Simulation summary

| Compound | Space group | System | Theory | Remark | Result | experimental value |
|---|---|---|---|---|---|---|
| orthorhombic VFeAu$_4$ | Cmmm, orthorhombic | - | PBEsol+DMFT | - | largest screened d-shell local moment in the paramagnetic phase 2.354 Bohr magnetons; maximum short-time (τ = 0) d-shell moment 2.702 Bohr magnetons | - |
| orthorhombic In$_2$AlAsSb$_2$ | F222, orthorhombic | +3% axial strain in the [001] direction | MACE-MPA-0 (machine-learned potential) | - | total energy per atom referenced to zero strain 4.248 meV/atom; uniaxial normal stress (compression negative) 1.755 GPa | - |
| KBiHfTiO6 | F-43m | - | DFT (LDA) | - | atomic volume 12.3 Å³ per atom | - |
| monoclinic HgZnSSe | Cm, monoclinic | - | DFT (r2SCAN) | - | atomic volume 24.3 Å³ per atom | - |
| monoclinic Mg$_2$P$_2$O$_7$ | P2$_1$/c, monoclinic | - | DFT-PBEsol | - | direction-averaged hole mass m$_h$ (harmonic mean) 3.062 m_0 | - |
| trigonal Ti$_2$SnPtS$_8$ | P3m1, trigonal | -1.6% (0001) biaxial strain | r²SCAN+rVV10 | - | out-of-plane strain normal to (0001) 1.342 % | - |
| monoclinic MgMn$_2$Sn$_2$O$_5$ | Cm, monoclinic | - | DFT-PBEsol | not the ground state | atomic volume 16.1 Å³ per atom | - |
| monoclinic K$_4$TlInCl$_6$ | C2/m, monoclinic | +1% (010) biaxial strain | CAM-B3LYP | - | theoretical minimum direct energy gap 7.130 eV | - |
| NbRuIrCu | Pmmm | +2.4% biaxial strain in the (001) plane, other dimensions held | DFT (r2SCAN) | - | DOS within ~0.2 eV of E$_F$ 0.933 states/eV per atom; average band velocity magnitude at E$_F$ 2.857 10⁵ m/s; total energy per atom referenced to zero strain 27.07 meV/atom; average in-plane stress (tensile positive) 12.23 GPa | - |
| YOCl | Pmmn | - | HSE06+D3 | - | mass per unit volume 3.507 g/cm³; avg. NN distance r$_{NN}$ 2.367 angstrom; cell parameter a 3.757 angstrom; cell parameter along the b axis 4.150 angstrom; cell length c 8.522 angstrom; average O-site bond length (4 nearest neighbors) 2.255 angstrom | - |
| orthorhombic HfAlGe | Cmcm, orthorhombic | - | LAK | - | DOS within ~0.2 eV of E$_F$ 0.400 states/eV per atom | - |
| trigonal Pb$_3$Sn$_3$S$_2$Se$_4$ | P$\bar{3}$m1, trigonal | - | DFT-PBEsol | - | elastic stiffness coefficient c$_{44}$ 50.66 GPa; isotropic Poisson ratio (VRH) 0.265; longitudinal wave velocity of the polycrystalline aggregate 3.731 km s⁻¹; polycrystalline transverse sound velocity 2.109 km s⁻¹; θ$_D$ from elastic constants 234.8 K | - |
| orthorhombic Li$_2$Ba$_2$AsBi | Amm2, orthorhombic | - | DFT-PBEsol | - | CBM effective mass 0.33 m_0 | - |
| orthorhombic Nb$_3$TiN$_3$ | Immm, orthorhombic | - | DFT (r2SCAN) | - | atomic volume 11.6 Å³ per atom | - |
| hexagonal MoGe$_2$ | P6$_2$22, hexagonal | +1.5% (0001) biaxial strain | r²SCAN0 | - | atomic volume 14.9 Å³ per atom | unstrained MoGe2 (Pnma): volume = 15.65 Å³/atom (diffraction) |
| rhombohedral Na$_2$ZnMnCl$_6$ | R3, rhombohedral | - | DFT-PBEsol | - | atomic volume 21.6 Å³ per atom | - |
| trigonal PdIr$_2$Si$_2$ | P$\bar{3}$m1, trigonal | - | PET-OMat-S (machine-learned potential) | - | atomic volume 14.7 Å³ per atom | - |
| tetragonal BaGa$_2$HfO$_6$ | P4/mmm, tetragonal | - | r²SCAN0 | - | theoretical bandgap 4.19 eV | - |
| tetragonal Co$_2$Pt$_2$PdNi | P4mm, tetragonal | -0.75% (001) biaxial strain | MACE-MPA-0 (machine-learned potential) | - | total energy per atom referenced to zero strain 1.088 meV/atom; average in-plane stress (tensile positive) -1.758 GPa | - |
| monoclinic C$_6$H$_7$NO$_3$ | P2$_1$/m, monoclinic | under an applied pressure of 6 GPa | HSE06+D3(BJ) | - | theoretical bandgap 3.70 eV | - |
| monoclinic GaHfZr$_2$N$_4$ | P2/m, monoclinic | - | SevenNet-l3i5 (machine-learned potential) | - | lowest Γ-point phonon frequency excluding acoustic modes (imaginary reported as negative) 47.11 1/cm | - |
| Ba2OPo | P4/nmm | - | DFT-PBEsol | - | CBM effective mass 0.33 m_0 | - |
| scheelite-type YVO4 | I41/a | +1.2% biaxial strain in the (100) plane | hybrid DFT (HSE06) | - | theoretical bandgap 4.46 eV | unstrained YVO4 (I41/amd): band gap = 3.7 eV (host lattice of activated phosphor) |
| tetragonal Sr$_2$MgAg$_4$Ga$_3$ | P$\bar{4}$m2, tetragonal | - | PET-OMAD-S (machine-learned potential) | without LO-TO splitting | highest Γ-point phonon frequency 224 1/cm | - |